Computed values

| Compound | Space group | Method | Result | experimental value |
|---|---|---|---|---|
| BaNiIrCu | R3m | r2SCAN | electrons per atom (filled shells, Ba 5p) 6.0; band centre from the Fermi level (filled shells, Ba 5p) -13.60 eV; electrons per atom (filled shells, Ni 3d) 8.9; band centre from the Fermi level (filled shells, Ni 3d) -1.77 eV; electrons per atom (filled shells, Ir 5d) 8.4; band centre from the Fermi level (filled shells, Ir 5d) -2.42 eV | - |
| Sr₃NiRu₂O₉ | P3̄m1 | r2SCAN+U | field gradient Vzz (Ni) 0.057 ×10²¹ V/m²; field gradient's asymmetry (Ni) 0.00; quadrupole coupling size (Ni) 0.223 MHz; highest NQR line (Ni) 0.112 MHz; field gradient Vzz (Ru) -0.78 ×10²¹ V/m²; field gradient's asymmetry (Ru) 0.00 | - |
| Li₃NpPu₂Se₆ | C2/m | r2SCAN | nearest neighbours (Li–Se) 2.87 Å; nearest neighbours (Pu–Se) 2.92 Å; nearest neighbours (Np–Se) 2.93 Å | - |
| Cu₅SeS₂ | I4/mmm | r2SCAN+rVV10 | mean Bader charge (Cu) 0.39 e; mean Bader charge (Se) -0.68 e; mean Bader charge (S) -0.63 e | - |
| Mg₄PdAu₃ | R3̄m | r2SCAN | wavelength (dip in reflectance) 690 nm; reflectance (dip in reflectance) 80 % | - |
| Nb₆CoAs₂ | P6̄2m | r2SCAN | absorption of a small sphere in water (400 to 700 nm) 12 μm²/μm³; absorption of a small sphere in water (700 to 1350 nm) 4.2 μm²/μm³ | - |
| BiCuOSe | P4/nmm | r2SCAN | bulk modulus 86 GPa | bulk modulus = 83 GPa (powder, synchrotron XRD in diamond anvil cell) |
| Ti₆CoIn₂ | P6̄2m | r2SCAN | net magnetic moment 0.00 μB per atom | - |